DFT results

1. Rb2In5As (P4/nmm, no. 129): r²SCAN volume 31.6 Å³/atom
2. Mg3TeF4 (P-4m2, no. 115): r²SCAN+rVV10 volume 17.1 Å³/atom
3. delta′-Ti2N (I41/amd): r²SCAN volume 12.6 Å³/atom [measured: volume = 12.58 Å³/atom (diffraction)]
4. zinkosite (ZnSO4): r²SCAN volume 11.4 Å³/atom [measured: volume = 11.48 Å³/atom (diffraction)]
5. TaHS2 (P6_3/mmc, no. 194): rev-vdW-DF2 volume 15.2 Å³/atom
6. Na3AcI6 (C2, no. 5): r²SCAN+rVV10 volume 40.0 Å³/atom
7. LaBiO2Se (Cmcm, no. 63): r²SCAN+rVV10 volume 19.2 Å³/atom
8. KCO2(NO3) (P1, no. 1): r²SCAN volume 16.2 Å³/atom
9. WSi2P4 (P6_3/mmc, no. 194): r²SCAN+rVV10 volume 18.6 Å³/atom
10. ThRuSn (P4/nmm, no. 129): r²SCAN volume 24.4 Å³/atom
11. SbIO2F4 (P-1, no. 2): r²SCAN+D4 volume 17.5 Å³/atom
12. MgZr4C3 (R-3m): r²SCAN volume 16.0 Å³/atom
13. SiAsCl (Pnnm): r²SCAN+rVV10 volume 24.1 Å³/atom
14. SrNiSn2 (Cmcm, no. 63): r²SCAN volume 24.4 Å³/atom
15. CoAlSi (F-43m, no. 216): r²SCAN volume 13.5 Å³/atom
16. LiReN2 (R3m, no. 160): r²SCAN volume 9.2 Å³/atom